First-principles data

* hexagonal NiMnGe: optB86b-vdW net magnetization 0.92 μ_B/atom
* CdMnAsI in P3m1: r²SCAN+rVV10 net magnetization 1.21 μ_B/atom
* VTe2 (vanadium(IV) telluride), two-dimensional crystal: HSE net magnetization 0.33 μ_B/atom
* CoMnLa2SiGe in Pm, 2:2 superlattice: BLYP net magnetization 0.16 μ_B/atom
* CoNi3Fe3Mn in Pmm2, 2:2 superlattice: LDA net magnetization 1.56 μ_B/atom
* MnSSe in P2/m: HSE net magnetization 1.00 μ_B/atom
* Bi2MnTe4, two-dimensional crystal, bilayer, parallel stacking, Te over Te: vdW-DF-cx net magnetization 0.71 μ_B/atom
* FeBr2, sheet, two layers, parallel, Br over Br: GGA-PBE net magnetization 1.33 μ_B/atom
* Mn2AsP in Pmc21, 1 + 1 superlattice: LDA net magnetization 0.72 μ_B/atom
* CoI2 (cobaltous iodide), two-dimensional crystal, bilayer, 180° twist, I on top of I: LDA net magnetization 0.34 μ_B/atom
* NiPtCoFe in Pmmm: LDA net magnetization 1.35 μ_B/atom; vs expt.: Fe0.25Co0.25Ni0.25Pt0.25 (alloy, Fm-3m): saturation moment per atom 1.464 μB (magnetization isotherm at 50 K)
* MnSb in P63/mmc: r²SCAN net magnetization 1.65 μ_B/atom; vs expt.: saturation moment per atom 1.75 μB